[PET-OMAD-S (machine-learned potential)] Zn4SSe2Te in I-4, no. 82, +2.25% [100] uniaxial strain: volume = 23.0 Å³ per atom
[revTPSS] ZrWMo2N4 in P-3m1, no. 164 (remark: doubtful: it includes the strain energy of another functional's geometry): energy of formation = -0.62 eV per atom
[rigid-ion Morse (force field)] BaTiO3 in Pm, no. 6 (remark: doubtful): volume = 12.8 Å³ per atom [measured: BaTiO3 (R3m): volume = 12.85 Å³/atom (diffraction)]
[PBE+U] EuPt4Ga4 in P63/mmc, no. 194: largest spin moment on one atom = 6.700 μB
[GGA-PBE] Co3O4 in Fd-3m, no. 227, [001]–[110] shear strain: +1.8%: net moment = 0.00 μB per atom
[PET-OMAD-S (machine-learned potential)] Mg4SSe2Te in Cm, no. 8: bulk modulus = 44 GPa
[LDA] Li2ScTa in Pmm2, no. 25, +1.5% [100] uniaxial strain: longest distance from Ta to its first shell of neighbours = 3.083 Å, mean transverse strain = -0.459 %
[GGA-PBE] ZnBi2SnO6 in R3, no. 146: hole mass (harmonic mean over directions) = 2.181 m_e
[GGA-PBE] bcc Nb: lattice constant a = 3.303 Å, density = 8.566 g/cm³, mean distance to the nearest neighbour = 2.860 Å, shortest distance from Nb to another atom = 2.860 Å [measured: a = 3.301 Å (bcc, 293 K, hydrogen free), density = 8.6 g/cm³ (fibre)]
[WC] NaLaTi2O6 in P4/mmm (remark: doubtful: it includes the strain energy of another functional's geometry): energy of formation = -3.13 eV per atom
[SCAN] InGaAl2As2Sb2 in C2 (remark: doubtful: it includes the strain energy of another functional's geometry): energy relative to the Fmm2 order = -0.499 meV/atom
[r²SCAN] Ba2TaIrO6 in P4/mmm, no. 123, biaxially strained by +3% in the (001) plane: volume = 14.2 Å³ per atom